First-principles data

When GaN₄Sc₃ in P4̄3m is calculated with revPBE, the atomic volume is 14.2 Å³/atom. We ran PBE on Li₂O₆WZr in R3 (biaxial ε∥ = -3%, (0001) plane) and found that its atomic volume is 10.6 Å³/atom. When CdSb₂Zn₂ in P3̄m1 is calculated with PBEsol, the atomic volume is 22.9 Å³/atom. When Co₅NiPd₂ in P3m1 (biaxial ε∥ = +1.5%, (0001) plane) is calculated with EAM (force field), the atomic volume is 12.4 Å³/atom. We ran PET-OMAD-S (machine-learned potential) on Pt2Mo-type VNi2 in Immm (+1.5% biaxial strain in the (010) plane) and found that its atomic volume is 11.1 Å³/atom. In experiments on unstrained VNi2 (Immm), the volume is 11.57 Å³/atom (diffraction). When HfS2 in P63mc is calculated with LDA, the atomic volume is 20.9 Å³/atom. When ε-TiH2 in I4/mmm (+1.6% biaxial strain in the (001) plane) is calculated with vdW-DF2, the atomic volume is 7.7 Å³/atom. In the lab, unstrained TiH2 (I4/mmm) shows a volume of 7.25 Å³/atom (diffraction). We ran PBEsol on Ge₂NbSi₂Ti₃ in Pmmm and found that its atomic volume is 15.2 Å³/atom. We ran PBEsol on CuMgO₂ in Pmn2₁ and found that its atomic volume is 11.5 Å³/atom. When HfSiSe in P4/nmm is calculated with PBEsol, the atomic volume is 17.5 Å³/atom. When it is measured, the volume is 18.27 Å³/atom (diffraction). When Cu₂NbO₆Ta in R3 is calculated with PBE, the atomic volume is 11.3 Å³/atom. We ran vdW-DF on MoS₃SeW in P3m1 and found that its atomic volume is 20.6 Å³/atom.